First-principles data

According to DFT-r2SCAN, Mn2Rh6B in Fm-3m has a mean Bader atomic volume of manganese of 10.6 Å³, a mean Bader atomic volume of rhodium of 15.6 Å³ and a mean Bader atomic volume of boron of 5.3 Å³.
At the DFT-r2SCAN level, Ca8AuGa2 in C2/m shows a (ρλ)_max (worst transport axis) of 65.0 ×10⁻¹⁶ Ω m².
At the DFT-r2SCAN level, SrDy2Al2O7 in I4/mmm shows a ratio of bulk modulus to shear modulus of 1.60, a longitudinal sound velocity of 6.99 km s⁻¹, a transverse elastic wave velocity v_t of 4.08 km s⁻¹, an average speed of sound of 4.52 km s⁻¹, a Θ_D of 605 K and a theoretical minimum κ_L of 1.7 W/mK. When SrDy2Al2O7 (I4/mmm) is measured, the mean speed of sound is 4.547 km/s (polycrystal, 96.2% dense, ultrasonic) and the Debye temperature is 585 K (polycrystal, 96.2% dense, from elastic constants, ultrasonic sound velocities).
At the r2SCAN+U level, TlBa2Cu2AmO7 in Pmm2 shows a mean Bader effective charge Q_B of Tl of 1.36 e, a mean Bader effective charge Q_B of Ba of 1.57 e, a mean Bader effective charge Q_B of Cu of 1.05 e, a mean Bader effective charge Q_B of Am of 2.11 e and a mean Bader effective charge Q_B of O of -1.24 e.
At the r2SCAN+U+rVV10 level, CsSn2VBr8 in P-1 shows a N_v at 300 K of 9e+19 cm^-3, a VB1–VB2 splitting in the spin channel of the VBM of 0.03 eV and a splitting between the highest spin-up and highest spin-down valence states of 0.05 eV.
According to DFT-r2SCAN, MnCoNiSb in F-43m has a Mn 3d PDOS per atom integrated over occupied states of 5.7, a band center ε_3d − E_F of occupied Mn states of -3.22 eV, a Co 3d PDOS per atom integrated over occupied states of 7.9, a band center ε_3d − E_F of occupied Co states of -2.83 eV, a Ni 3d PDOS per atom integrated over occupied states of 9.0 and a band center ε_3d − E_F of occupied Ni states of -2.68 eV.
At the DFT-r2SCAN level, MgTa2Pd9 in P4/mmm shows a wavelength at the reflectance minimum of 400 nm and a reflectance at the dip minimum of 58 %.
At the DFT-HSE06 level, ullmannite-type PdSbSe shows a calculated band-gap energy of 0.00 eV. Experimentally, PdSbSe (phase not stated) has a band gap of 0 eV (a metal, no gap).
According to r2SCAN+U, CoSn2V3(PO4)6 in P1 has a net magnetization of 0.15 T.
According to DFT-r2SCAN, Y6PtCu2 in Immm has a 400–700 nm absorption cross section per volume of a sphere in water in the small-particle limit of 22 μm²/μm³ and a 700–1350 nm absorption cross section per volume of a sphere in water in the small-particle limit of 5.2 μm²/μm³.
According to r2SCAN+rVV10, K2Ga2As3 in P2_1/c has a K 3p PDOS per atom integrated over occupied states of 6.0, a centroid of the occupied K 3p PDOS (E_VBM = 0) of -14.41 eV, a Ga 4s PDOS per atom integrated over occupied states of 1.1, a centroid of the occupied Ga 4s PDOS (E_VBM = 0) of -6.31 eV, a Ga 4p PDOS per atom integrated over occupied states of 1.9 and an As 4s PDOS per atom integrated over occupied states of 1.6.
At the DFT-r2SCAN level, BaIn4 in P-1 shows a formation energy of -0.47 eV atom⁻¹.
At the DFT-r2SCAN level, Ca3YGa4 in P4/mmm shows a formation energy of -0.52 eV atom⁻¹.
According to r2SCAN+rVV10 shifted to the HSE06 gap, Sr3As2 in I-42d has a calculated offset of the absorption onset above the band gap of 0.06 eV, a photon energy at which the direct absorption coefficient reaches 10 μm⁻¹ of 2.44 eV, an optical absorption coefficient for vertical transitions at a wavelength of 589 nm of 5.0 per μm and a theoretical maximum power conversion efficiency of a 0.5 μm thick solar cell from direct absorption of 13.2 %.
According to r2SCAN+rVV10, LaIn2Bi2 in Cmcm has an interband part of Im ε(ω) at a photon energy of 3 eV of 14 and an interband part of Im ε(ω) at a photon energy of 5 eV of 5.0.
At the DFT-r2SCAN level, the 119Sn Mössbauer effect in La2Au2Sn in P4/mbm shows a Sn isomer shift δ (vs. CaSnO3 or SnO2) of 2.10 mm/s, a quadrupole splitting ΔE_Q of Sn of -0.01 mm/s, a tin electric field gradient (V_zz) of 0.105 ×10²¹ V/m² and an asymmetry parameter of the electric field gradient at Sn of 0.00.